Calculated properties

Formula; Symmetry; Case; Theory; Remark; Result; measured
SrGa6Al6O19; P6_3mc, #186; -; r2SCAN; -; magnetic moment per atom 0.00 Bohr magnetons per atom; -
Fe2Co3Pd5; P4/mmm; (103) surface; r2SCAN; -; surface formation energy 2.04 J/m2; -
Na2Si6O13; P2_1, #4; -; r2SCAN; -; magnetic moment per atom 0.00 Bohr magnetons per atom; -
PbLa2Se4; I-42d, #122; -; r²SCAN+rVV10; -; bulk modulus B 64 GPa; -
IrCu2Zn; R3m, #160; -; r2SCAN; -; magnetic moment per atom 0.00 Bohr magnetons per atom; -
MgPtTe; F-43m, #216; -; r²SCAN+rVV10; -; "calculated density 9.08 g/cc; crystal binding energy relative to isolated atoms 4.19 eV atom⁻¹; density of states at the Fermi level 0.135 per eV per atom"; -
langasite-type Ca3Ga2Ge4O14; -; (10-10) surface; r2SCAN; perhaps lowered by a distortion; surface formation energy 1.28 J/m2; -
PdTi2O6; P42/mnm; neutral O vacancy; r2SCAN; -; change in net magnetic moment per vacancy 0.00 μ_B; -
NiAs-type PtBi; P6_3/mmc, #194; (11-20) surface; r²SCAN+rVV10; -; surface formation energy 0.92 J/m2; -
ordered Sn0.75Ge1.25O3; R-3, #148; -; r2SCAN; -; volume per atom 15.0 Å3/atom; -
SrPd3O4; Pm-3n, #223; -; HSE06; -; computed direct band gap 0.31 eV; band gap 0.22 eV (cubic NaPt3O4-type, ceramic, transport measurements)
ThMo6S8; R-3, #148; -; HSE06; -; "computed direct band gap 1.59 eV; computed energy gap including spin-orbit interaction 1.39 eV"; -